First-principles data

formula; symmetry; system; functional; remark; result; experimental value
In3NAs2; I-4m2, tetragonal; -; r2SCAN; -; theoretical energy gap 0.00 eV; -
MnFe2Pd4Ni5; Pmm2, orthorhombic; -; WC; -; net magnetic moment μ 1.18 μB per atom; -
V3CN2; R32, rhombohedral; keeping the Nb3CN2 lattice; LDA (VWN); -; average DOS within approximately ±0.2 eV of the Fermi level 0.836 states/eV per atom; -
Cd3Ag2Cu7; P-4m2, tetragonal; -; PET-OMat-S (machine-learned potential); -; C44 45.19 GPa; -
ErZrC4; Pmmm, orthorhombic; -; r2SCAN; -; "average DOS within approximately ±0.2 eV of the Fermi level 0.445 states/eV per atom; spin polarization around the Fermi energy -55.52 %; highest spin magnetic moment among all atomic sites 2.709 Bohr magnetons"; -
K2Nb4V2O13; C2/m; -; PBE+U; -; E_form -2.81 eV per atom; -
Cs2SiF6; Fm-3m; -; CHGNet 0.3.0 (machine-learned potential); without LO-TO splitting; highest phonon wavenumber at q = 0 (without LO–TO splitting) 678 cm⁻¹; highest zone-centre phonon 723 cm⁻¹ (powder, infrared absorption in Nujol mull)
LaMnPd; Imma, orthorhombic; keeping the LaMnCo lattice; LDA (VWN); -; net magnetic moment μ 0.90 μB per atom; -
YSc2In2N5; R-3m; -; PBEsol; -; theoretical minimum vertical band gap 1.104 eV; -
Cd2SeTe; P-4m2; -; GW (G0W0 from PBEsol); -; theoretical energy gap 1.03 eV; -
NaBH8O7; P-1, triclinic; +1% (001) biaxial strain; PBE+D3(BJ); -; volume 8.4 A^3/atom; unstrained NaBH8O7 (P-1): volume 8.69 Å³/atom (diffraction)
TiMn2 Laves phase; -; +2% (0001) biaxial strain; LDA; -; average DOS within approximately ±0.4 eV of the Fermi level 1.335 states/eV per atom; -
ordered Zr0.5Ti0.5O2; P2/c, monoclinic; -; HSE06; -; theoretical minimum vertical band gap 4.386 eV; Zr0.5Ti0.5O2 (alloy, Pbcn): band gap 3.65 eV (diffuse reflectance at room temperature)
CoNiSi2; Pmn21; +1% biaxial strain in the (001) plane; PET-MAD-S 1.6 (machine-learned potential); -; "strain energy 2.202 meV/atom; average in-plane stress (tensile positive) 2.983 GPa"; -
BaCaVO4; I4mm, tetragonal; -3% (100) biaxial strain; PBEsol; doubtful; strain energy 18.99 meV/atom; -
B3 zinc(II) oxide; -; -; PBE+D3(BJ); -; "polycrystalline shear modulus in the Voigt-Reuss-Hill approximation 37.05 GPa; Hill-averaged Young's modulus 101.9 GPa; C11 159.5 GPa; C12 123.6 GPa; C44 59.95 GPa"; ZnO (P63mc): shear modulus 44.2 GPa, Young's modulus 123 GPa (298 K, isotropic average from single-crystal elastic constants)